| Crystal | Space group | Theory | Remark | Result | lab value |
|---|---|---|---|---|---|
| RbCu2VS4 | No. 40 | PBE0 | - | volume 23.8 Å³/atom | volume 22.71 Å³/atom (293 K, diffraction) |
| Bi2Mo3O12 | P21/c | MS2 | - | volume 14.0 Å³/atom | volume 13.99 Å³/atom (diffraction) |
| B6P | No. 166 | hybrid DFT (HSE06) | - | lattice constant a 5.964 Å; lattice constant c 11.780 Å | a = 5.984, c = 11.85 Å (rhombohedral, hexagonal axes) |
| ScSI | No. 59 | revPBE | it relaxed far from the starting structure | lattice constant a 3.966 Å; lattice constant b 5.138 Å; lattice constant c 11.964 Å | - |
| PbCrO4 | P21/c | rVV10 | - | elastic constant C33 87.4 GPa; elastic constant C44 25.3 GPa; elastic constant C66 16.4 GPa | - |
| PbTaSe2 | No. 187 | OFR2 | - | formation energy -0.72 eV/atom | - |
| B1 RbCl | - | RPBE | - | formation energy -1.94 eV/atom | formation enthalpy -105.1 kcal/mol, or -2.279 eV/atom (from solid metal and gaseous halogen) |
| HoN | Fm-3m | r²SCAN0 | 4f levels left out | theoretical band gap 1.80 eV | HoN (Fm-3m): smallest direct gap 1.48 eV (film, optical spectroscopy) |
| CsTmZnTe3 | No. 63 | SCAN | - | formation energy -1.20 eV/atom | - |
| Heusler Pd2ZrAl | Fm-3m | r²SCAN0 | - | volume 16.4 Å³/atom | - |
| skutterudite RhAs3 | - | vdW-DF3-opt2 | - | isotropic shear modulus 75.1 GPa; isotropic Young's modulus 187 GPa; isotropic Poisson's ratio 0.243; elastic constant C11 230 GPa; elastic constant C12 66.4 GPa; elastic constant C13 66.4 GPa | - |
| Cr2O3 | No. 167 | HSEsol | - | electronic permittivity 5.37 | electronic permittivity 6.5 (square of refractive index) |
| β-NaFeO2 | - | DFT-PBE | - | lattice constant a 5.729 Å; lattice constant b 7.072 Å; lattice constant c 5.459 Å | a = 5.672, b = 7.136, c = 5.377 Å (diffraction, on the paper's own axes) |
| tetragonal WSi2 | No. 139 | vdW-DF-cx | - | lattice constant a 3.213 Å; lattice constant c 7.837 Å | a = 3.213, c = 7.887 Å (C11b) |
| frankdicksonite (BaF2) | - | r²SCAN0 | - | theoretical band gap 9.89 eV | band gap 10.5 eV |
| orthoferrite SmFeO3 | Pnma | PBE+D3 | - | formation energy -2.44 eV/atom | formation enthalpy -1355 kJ/mol (298.15 K, solid-state electrochemical cells and DSC) |